DFT results

orthorhombic HfVIr (Imma), (031)-oriented surface by r2SCAN -> work function Φ 3.96 eV
Ruddlesden–Popper Ba₃Zr₂O₇ by SCAN -> calculated energy gap 3.71 eV
orthorhombic In₄Se₃ (Pnnm), (010)-oriented surface by r2SCAN (remark: on (010), C next to In, H to Se) -> ΔE‡_diss from CH₄(g) (r²SCAN) 2.34 eV, E_ads(dissociated CH₄, adjacent fragments, r2SCAN) 2.23 eV, E_TS(CH₄ dissociation, r²SCAN) 2.34 eV
pyrite-type MgTe₂ by r2SCAN+rVV10 -> hydrogenic donor ionization energy E_D 47.1 meV, hydrogenic donor radius 12.3 Å, ε_static (point-charge screening) 12.5
NiSc7W12O48 (P1) by HSE06 -> calculated min. direct gap 2.21 eV
Ag2CdSiS4 (I-42m) by HSE06 -> calculated min. direct gap 2.29 eV, calculated electronic band gap E_g with SOC included 2.15 eV; vs observed: Ag2CdSiS4 (Pmn21): band gap 2.56 eV (powder, diffuse reflectance)
cubic Mg₃CdS₄ (P4̄3m) by r2SCAN+rVV10 -> ΔH_f -1.43 eV/atom
triclinic Ca₂ZrTiGe₂O₁₀ (P1̄) by HSE06 -> calculated energy gap 4.97 eV